RPBE+D3 run on wurtzite InP (P63mc), (10-10) surface, 10.7 Å film (remark: doubtful: it includes the strain energy of another functional's geometry) finished: γ_surf = 0.65 J/m²; vs experiment: InP (F-43m): surface energy 0.86 J/m² ((110) face, fracture surface energy)
DFT-PBE run on ordered Ga1.5Al0.5O3 (Cm), neutral vacant O site (site 6 of 6), 30-atom cell, from the pure elements (remark: doubtful: it includes the strain energy of another functional's geometry) finished: E_form = 4.56 eV
DFT-PBEsol run on Pd3B(001) surface (Pnma), 4.8 Å film finished: electron work function = 5.01 eV
DFT-r2SCAN run on BN (boron nitride) (P-6m2), isolated sheet, 4 layers finished: calculated E_gap = 4.90 eV; vs experiment: BN (P-6m2): optical gap 5.83 eV (film, 1 layer, UV-vis absorption)
DFT-PBE run on NbTaTiC3(010) surface (Imm2), 6.7 Å film finished: mean nearest-neighbor separation = 2.148 Å, slab thickness d between the centres of the outermost atoms = 4.530 Å, shortest nearest-neighbor distance = 2.076 Å
TPSS run on ThOS (P4/nmm), (100) surface, 3.9 Å film finished: calculated smallest direct gap = 3.647 eV; vs experiment: bulk ThOS (P4/nmm): band gap 2.22 eV (single crystal, single-crystal optical absorption)
MACE-MPA-0 (machine-learned potential) run on pyrite cobalt disulphide, P substitutional on S, 1 in 16 finished: substitutional energy = -0.50 eV
r²SCAN+D3(BJ) run on ordered Hf0.6Zr0.4S1.8Se0.2 (Cm), isolated sheet, 2 layers finished: VBM depth below vacuum = 6.51 eV
RPBE run on Cu3In2AlO6 (C2/m), (100) surface, 10.1 Å film (remark: doubtful: it includes the strain energy of another functional's geometry) finished: γ_surf = 1.03 J/m²
PET-OMat-S (machine-learned potential) run on WSn3O8 (Immm) finished: K0 = 184 GPa
DFT-PBE run on ordered Ge1.5Si1.5C (R3m) finished: D(E) averaged from about 0.4 eV below to about 0.4 eV above EF = 0.135 states/eV per atom
DFT-PBE run on orthorhombic germanium(II) sulfide, isolated sheet, 2 layers finished: conduction band minimum below the vacuum level = 3.42 eV; vs experiment: GeS (Pnma): electron affinity 4.11 eV (photoemission ionisation energy minus band gap)
DFT-PBE run on ordered Si3Sn1.5Ge0.5C (P3), neutral Si on the C site (site 1 of 2), 36-atom cell, from the pure elements (remark: doubtful: it includes the strain energy of another functional's geometry) finished: E_form = 0.62 eV
HSE03 run on MgO (magnesia) (Fm-3m), (110)-oriented surface, 4.5 Å film finished: conduction band minimum below the vacuum level = 2.95 eV; vs experiment: MgO (Fm-3m): electron affinity 1.2 eV
AM05 run on ordered Mg0.75Cd0.25O (P3m1) finished: average volume per atom = 13.3 Å^3/atom
WC run on BaPtSb (P-6m2), Cu substituting for Pt, 1 in 8 (remark: doubtful: it includes the strain energy of another functional's geometry) finished: substitutional energy = 0.65 eV
PBE+D3(BJ) run on low cristobalite (silicon dioxide), (100)-oriented surface, 5.0 Å film finished: VBM depth below vacuum = 8.55 eV; vs experiment: SiO2 (amorphous): ionisation energy 9.4 eV
DFT-PBEsol run on WC-type NbN (P-6m2), (11-20) surface, 10.3 Å film finished: γ_surf = 3.22 J/m²
DFT-r2SCAN run on α-AuSe (C2/m), P substituting for Se (site 1 of 2), 1 in 12 finished: D(E) averaged from about 0.4 eV below to about 0.4 eV above EF = 0.197 states/eV per atom
DFT-PBEsol run on SnO2 (stannic oxide) (P3221), (0001)-oriented surface, 6.3 Å film finished: VBM depth below vacuum = 7.77 eV; vs experiment: SnO2 (rutile, P42/mnm): ionisation energy 8.5 eV
DFT-PBE run on Au5Pd5La2 (P-3m1), neutral vacant La site, 36-atom cell finished: average outward movement of the atoms coordinating the defect site = -0.037 Å, maximum displacement of a host atom from its unrelaxed position = 0.595 Å
DFT-r2SCAN run on Ga3In3As5Sb (P3m1), neutral vacant As site (site 2 of 5), 48-atom cell (remark: doubtful) finished: M_tot per cell = 0.494 μ_B, largest on-site spin moment = 0.052 μ_B
DFT-PBEsol run on AlBN2 (P-4m2), O substitutional on N, 1 in 16 (remark: doubtful: the moment doesn't fit the electron count, so bands are partly filled on this k-mesh) finished: M_tot per cell = 0.594 μ_B, largest on-site spin moment = 0.082 μ_B
SevenNet-l3i5 (machine-learned potential) run on LaNiAlSb (Pmn21), (100) surface, 6.3 Å film finished: γ_surf = 0.76 J/m²
DFT-r2SCAN run on Ca3S2Se(11-20) surface (P-6m2), 8.0 Å film finished: mean nearest-neighbor separation = 2.730 Å, slab thickness d between the centres of the outermost atoms = 6.415 Å, shortest nearest-neighbor distance = 2.677 Å
DFT-r2SCAN run on ordered Ga0.5Al1.5O3 (R-3) finished: average volume per atom = 9.3 Å^3/atom
MEAM (force field) run on dhcp cobalt metal(0001) surface (P63/mmc), 6.0 Å film finished: γ_surf = 2.10 J/m²; vs experiment: Co (Fm-3m): mean surface energy 2.282 J/m² (high temperature, near melting point)
HSE03 run on sulphohalite (Na6S2O8FCl), Pb substitutional on Na, 1 in 12 (remark: doubtful) finished: calculated max. energy gap near EF = 4.394 eV, M_tot per cell = 1 μ_B, largest on-site spin moment = 0.300 μ_B
DFT-PBE run on LiNiO2 (lithium nickelate) (I41/amd), (001)-oriented surface, 4.2 Å film finished: D(E) averaged from about 0.2 eV below to about 0.2 eV above EF = 0.618 states/eV per atom
PBE+D3(BJ) run on Sn2ZrS6 (C2/m), isolated sheet, 1 layer finished: mean nearest-neighbor separation = 2.566 Å, thickness between the outermost atoms = 2.993 Å, length of lattice vector a = 3.649 Å, unit-cell parameter b = 19.08 Å
DFT (LDA) run on β-gallium(II) selenide (P63/mmc), isolated sheet, 4 layers finished: conduction band minimum below the vacuum level = 4.19 eV; vs experiment: GaSe (phase not stated): electron affinity 3.35 eV
DFT-PBEsol run on Ru2GeSi (P21), (001) surface, 14.3 Å film finished: γ_surf = 2.47 J/m²